{"formula": "yttrium gallium boride YGa3B3", "sg": "R3m, No. 160", "xc": "r²SCAN", "density of states within about 0.2 eV of the Fermi level [states/eV per atom]": 0.249}
{"formula": "tin niobium titanium oxide Sn2NbTiO6", "sg": "I4mm, No. 107", "case": "+3% (001) biaxial strain", "xc": "GGA-PBEsol", "density of states within about 0.2 eV of the Fermi level [states/eV per atom]": 0.326, "mean in-plane stress, positive in tension [GPa]": 5.274}
{"formula": "WN", "sg": "P63mc", "xc": "GGA-PBE", "density of states within about 0.2 eV of the Fermi level [states/eV per atom]": 0.667}
{"formula": "iron palladium", "sg": "Pm-3m, No. 221", "experiment": "FePd (P4/mmm): ordered moment = 3.01 μB (powder, for Fe, neutron diffraction at room temperature)", "xc": "GGA-PBEsol", "remark": "not the ground state", "density of states within about 0.2 eV of the Fermi level [states/eV per atom]": 1.443, "mean Fermi velocity [10⁵ m/s]": 2.828, "spin polarisation near the Fermi level [%]": -83.50, "largest spin moment on one atom [μB]": 3.063, "energy relative to the CuPt type structure [meV/atom]": 67.88}